Computed values

Within B3LYP, Cs2HgSn3S8 (P212121) (remark: it relaxed far from the starting structure) is found to have a unit cell dimension a of 7.996 Å, a b of 14.109 Å and a c-axis length of 18.588 Å. In the lab, it shows a = 7.667, b = 12.341, c = 17.901 Å (293 K, diffraction, on the paper's own axes).
Within LDA, chalcopyrite LiInTe2 is found to have a unit cell dimension a of 6.323 Å and a c-axis length of 12.436 Å. In the lab, it shows a = 6.419, c = 12.486 Å (tetragonal).
B11 ZrAg was studied in revPBE+D3, where its unit cell dimension a equals 3.426 Å and its c-axis length equals 6.519 Å. As measured, ZrAg (P4/nmm) has a = 3.468, c = 6.603 Å (diffraction).
O3-LiVO2 was studied in r²SCAN0, where its unit cell dimension a equals 2.919 Å and its c-axis length equals 14.396 Å. In experiments on it, a = 2.841, c = 14.75 Å (layered).
Within PBE, Ca3ZrSi2O9 (P21/c, #14) is found to have a unit cell dimension a of 7.431 Å, a b of 10.303 Å, a c-axis length of 10.505 Å and a β angle of 91.17 deg.
PdSe (P42/mbc, #135) was studied in PBE, where its unit cell dimension a equals 11.766 Å and its c-axis length equals 7.114 Å. Experimentally, it has a = 11.565, c = 6.998 Å.
Within MS2, YAuGe (P63mc, #186) is found to have a unit cell dimension a of 4.407 Å and a c-axis length of 7.293 Å. Experimentally, it has a = 4.41, c = 7.309 Å (diffraction).
Within PBEsol, D022 TaAl3 (I4/mmm) is found to have a unit cell dimension a of 3.829 Å and a c-axis length of 8.502 Å. In experiments on it, a = 3.84, c = 8.56 Å (DO22).
Within r2SCAN, Sr2Si5N8 (Pmn21, #31) is found to have a unit cell dimension a of 5.706 Å, a b of 6.833 Å and a c-axis length of 9.327 Å.
B20 FeGe (P213) was studied in r2SCAN, where its unit cell dimension a equals 4.724 Å. When it is measured, a = 4.701 Å (cubic B20, 290 K).
delta-NbN was studied in SCAN, where its unit cell dimension a equals 4.404 Å. As measured, it has a = 4.388 Å (fcc).
Within LDA, CsVO3 (Pbcm, #57) is found to have a unit cell dimension a of 5.200 Å, a b of 11.851 Å and a c-axis length of 5.701 Å. As measured, CsVO3 (Pbcm) has a = 5.393, b = 12.249, c = 5.786 Å (diffraction, on the paper's own axes).